Hg5S4Se (space group Imm2) by Stillinger-Weber (force field) => K0 65 GPa
GaAlO3 (space group R3c) by PBEsol => theoretical Eg (direct) 3.992 eV; vs measured: GaAlO3 (alloy, R-3c): band gap 6.45 eV (film, XPS energy-loss onset)
HfSiC2 (space group R3m), +1.5% biaxial strain in the (0001) plane by PBE => low-frequency dielectric constant 16.5
HfZrN2Br2, freestanding sheet, +6% in-plane uniaxial strain perpendicular to the shortest lattice vector by r2SCAN => me* 0.57 m_e
Co3NiSi8 (space group C2/m), +1% [100] uniaxial strain by LDA => density of states within about 0.4 eV of the Fermi energy 0.287 states/eV per atom
TiMoS4 (space group P-6m2), +3% equibiaxial strain in (0001), other strain components zero by r2SCAN+D3(BJ) (remark: doubtful) => density of states within about 0.2 eV of the Fermi energy 0.189 states/eV per atom
La3Tl (space group Pm-3m) by PBEsol => density of states within about 0.2 eV of the Fermi energy 1.375 states/eV per atom
BiSb (space group R3m) by PBE+D3(BJ) => average volume per atom 32.3 Å3/atom